[rev-vdW-DF2] rucklidgeite (PbBi2Te4) [R-3m, rhombohedral]: lattice constant a = 4.470 angstrom, lattice parameter c = 42.11 angstrom, density ρ = 7.764 g/cm3, mean nearest-neighbour distance = 3.152 angstrom, average layer spacing d_avg = 14.04 angstrom [experiment: a = 4.438, c = 41.775 Å (powder X-ray diffraction), density = 7.93 g/cm³ (trigonal, X-ray density)]
[DFT (LDA)] tricobalt boride [Pnma, orthorhombic]: total magnetic moment per atom = 0.77 μ_B/atom [experiment: saturation moment per atom = 0.84 μB (Fe3C type, bulk magnetic measurements)]
[PET-OMat-S (machine-learned potential)] CoPtSi2 [Pmc21], (010) surface, 17.7 Å film: E_surf = 1.97 J/m^2
[DFT-PBE] (110)-oriented MoCoSi surface [F-43m, cubic], slab thickness = 3.9 Å: density of states within about 0.2 eV of the Fermi energy = 1.130 states/eV per atom, maximum local spin moment = 0.160 μ_B
[DFT-PBE] Co2Pt3CuAl6 [Pmm2, orthorhombic]: density of states within about 0.4 eV of the Fermi energy = 0.359 states/eV per atom
[PBE+D3(BJ)] BiSb3Te6 [P1, triclinic], neutral vacancy on the Sb sublattice (site 3 of 3), 30-atom simulation cell: average outward relaxation of the first-neighbor shell around the defect = -0.036 angstrom, maximum displacement of a host atom from its unrelaxed position = 0.141 angstrom
[SevenNet-l3i5 (machine-learned potential)] ZrSiC2 [P3m1, trigonal], neutral vacancy on the Si sublattice (site 2 of 2), 32-atom supercell, elemental reference states: E_f = 6.05 eV
[DFT (LDA)] MoVSSe3 [P3m1, trigonal], P substituting for Se (site 1 of 3), biaxial ε∥ = -1% on (0001), 8.33% P: density of states within about 0.4 eV of the Fermi energy = 0.516 states/eV per atom, electron spin polarization in an energy window around EF = -12.23 %, total spin moment ms of the cell = 2.325 μ_B, maximum local spin moment = 0.670 μ_B
[PBE+D3(BJ)] In4TeSe2S [P3m1], neutral Se-on-Te antisite (site 2 of 2), 48-atom cell: average outward relaxation of the first-neighbor shell around the defect = -0.081 angstrom, maximum displacement of a host atom from its unrelaxed position = 0.081 angstrom
[DFT-PBE] (010)-oriented iron diantimonide surface [Pnnm, orthorhombic], slab thickness = 6.5 Å: work function = 4.61 eV
[revPBE] potassium tetrafluoropalladate(II) [I4/mmm, tetragonal], (001)-oriented surface, slab thickness = 12.8 Å (remark: doubtful): density of states within about 0.2 eV of the Fermi energy = 0.264 states/eV per atom
[DFT-PBE] α-Zr [P63/mmc]: lattice constant a = 3.230 angstrom, lattice parameter c = 5.178 angstrom, density ρ = 6.475 g/cm3, mean nearest-neighbour distance = 3.191 angstrom, closest atom–atom distance = 3.191 angstrom [experiment: a = 3.23, c = 5.15 Å (cph), density = 6490 kg/m³ (343 K)]